Within DFT-PBE, Si3GeC4 [Pm-3m] is found to have a density of 4.766 g/cm3, a ⟨dNN⟩ of 2.074 Å, a unit-cell edge length a of 4.148 Å, an avg. distance from Ge to its 6 NNs of 2.074 Å and an avg. distance from Si to its 6 NNs of 2.074 Å. A (110) slab of AlInN2 [#122] (10.0 Å slab) was studied in DFT-PBEsol, where its γ_surf equals 1.93 J/m^2. A (100) slab of SiGeN2O [#4] (9.7 Å slab) was studied in HSE06@PBE, where its conduction band minimum below the vacuum level equals 3.60 eV. Within DFT-PBE, a (010) slab of FeCo [#65] (4.0 Å slab) is found to have a vacuum work function of 4.76 eV. PdK2C2 [#164] was studied in PW91, where its computed maximum gap around the Fermi energy equals 1.432 eV and its computed gap between the highest occupied and lowest unoccupied levels equals 1.432 eV. As measured, it has an optical gap of 2.55 eV (at the absorption edge's inflection point, at an unstated temperature, by diffuse reflectance, on a powder). Within DFT-PBEsol, cesium niobate (CsNbO3) [#221] is found to have a volume per atom of 13.8 Å³/atom. In experiments on CsNbO3 (P21/c), the volume is 18.67 Å³/atom (diffraction). BiSc2O4Cl [#123] was studied in MACE-MPA-0 (machine-learned potential), where its single-crystal elastic constant C44 equals 10.68 GPa. Within MACE-MPA-0+D3(BJ) (machine-learned potential), a sheet of Sn3GeSe8 [#10] (2L) is found to have an energy of cleavage of 0.39 J/m^2. Within SevenNet-0+D3(BJ) (machine-learned potential), the (001) surface of TiSiO4 [P2/c] (8.9 Å film) is found to have a γ_surf of 1.46 J/m^2. beta-copper(II) pyrophosphate [#12] was studied in DFT-PBE, where its unit-cell edge length a equals 7.205 Å, its b equals 8.228 Å, its c lattice constant equals 4.697 Å, its density equals 3.865 g/cm3, its ⟨dNN⟩ equals 1.612 Å and its ∠(a, c) of the conventional cell equals 111.7 deg. Measurements on Cu2P2O7 (C2/c) find a density of 4.15 g/cm³. Substitutional Sb on the S site (site 2 of 2) in Pt3S2Se4 [#156] (1 out of 8) was studied in PBE+D3(BJ), where its unit-cell edge length a equals 3.726 Å, its c lattice constant equals 14.39 Å, its average distance from the dopant site to its 3 nearest neighbors equals 2.641 Å and its lattice volume change on a per-atom basis equals 1.818 %. Within PW91, a (001) slab of orthorhombic platinum silicide (6.0 Å slab) is found to have a vacuum work function of 4.66 eV. As measured, PtSi (Pnma) has a work function of 5.4 eV (300 K). A (010) slab of ZnPbO2 [#11] (16.5 Å slab) was studied in SCAN (remark: doubtful: the cells may differ in a second way, such as a distortion that only some of them made, so their differences needn't come from the stated change), where its E_vac − E_VBM equals 5.07 eV. A (100) slab of Al5Ga [#12] (18.1 Å slab) was studied in DFT-r2SCAN, where its density of states within about 0.2 eV of the Fermi energy equals 0.412 states/eV per atom. Within DFT (LDA), a (001) slab of InYN2 [#141] (11.6 Å slab) is found to have a conduction band minimum below the vacuum level of 4.04 eV. A sheet of γ-InSe [R3m] (2 layers) was studied in HSE06@PBE, where its computed Eg (direct) equals 1.677 eV. As measured, bulk InSe (rhombohedral, R3m) has a smallest direct gap of 1.35 eV. Within DFT-PBEsol, a (111) slab of bcc niobium (13.2 Å slab) is found to have a vacuum work function of 3.89 eV. As measured, it has a work function of 4.36 eV (bcc, single crystal, (111) face). Within PET-OMat-S (machine-learned potential), CoCuLaGe2 [#119] (remark: without LO-TO splitting) is found to have a highest phonon wavenumber at q = 0 (without LO–TO splitting) of 232 cm-1. Within r2SCAN+D4, Ga2AlIn3Cu6O12 [#162] (remark: doubtful: it includes the strain energy of another functional's geometry) is found to have an energy relative to the composition-weighted average of Cu2InGaO4 and Cu2InAlO4 in their P-3m1 forms of -0.408 meV/atom. Within DFT-PBEsol, a neutral Ge-on-Se antisite defect in Ge3SSeTe [#8] (24-atom simulation cell, with respect to the elemental phases) is found to have an E_form of 1.52 eV. Mg2CdZn2S5 [R3m] was studied in PET-OMat-S (machine-learned potential) (remark: without LO-TO splitting), where its highest phonon wavenumber at q = 0 (without LO–TO splitting) equals 375 cm-1. Within DFT (LDA), substitutional Si on the P site in Al4PAsSb2 [#160] (1 out of 4) is found to have a substitutional energy of 1.75 eV. In3NAsSb [#156] was studied in SevenNet-0 (machine-learned potential), where its formation energy equals 0.15 eV per atom. A neutral Mg vacancy (next to 6 Mg and 6 Sn) in Mg2Sn [P-62m] (36-atom cell, Sn-rich) was studied in MACE-MPA-0 (machine-learned potential), where its E_form equals 0.29 eV.